Simulation summary

In$_{6}$Se$_{5}$S, ultrathin sheet / DFT-LDA / calculated minimum direct energy gap: 1.524 eV
anatase HfO2 (I41/amd) / hybrid DFT (HSE06) / calculated minimum direct energy gap: 6.314 eV; vs observed: HfO2 (monoclinic, P21/c): smallest direct gap 5.61 eV (powder, 300 K, diffuse reflectance)
3C-SiC, +2% isotropic strain within the (111) plane / GW (G0W0@PBE) / calculated minimum direct energy gap: 5.397 eV; vs observed: unstrained SiC (3C, F-43m): smallest direct gap 6.0 eV (298 K)
ordered BiSbSe$_{0.5}$Te$_{2.5}$, ultrathin sheet, uniaxial ε = +3% along the shortest lattice translation / PBE+D3(BJ) / calculated minimum direct energy gap: 0.862 eV